Simulation summary

Q: What does r2SCAN+rVV10 give for Co<sub>3</sub>TeO<sub>8</sub> in No. 166?
A: The volume is 10.5 Å^3/atom.

Task: estimate the r2SCAN meta-GGA result for RhBO3 in P-62c.
Answer: volume 9.6 Å^3/atom

Task: estimate the r2SCAN meta-GGA result for ZrGeTe in P4/nmm.
Answer: volume 23.9 Å^3/atom
When it is measured, the volume is 21.42 Å³/atom (diffraction).

Task: estimate the r2SCAN+rVV10 result for InGaSeS<sub>2</sub> in No. 164.
Answer: volume 23.6 Å^3/atom